BaMn2Ge2 (I4/mmm): calculated and measured properties

Lattice constant a
- calculated, DFT-PBEsol: 4.025 Å
- experiment: 4.473 Å (270 K, neutron powder diffraction)
- experiment: 4.47 Å

Lattice constant c
- calculated, DFT-PBEsol: 12.45 Å
- experiment: 10.98 Å (270 K, neutron powder diffraction)
- experiment: 10.99 Å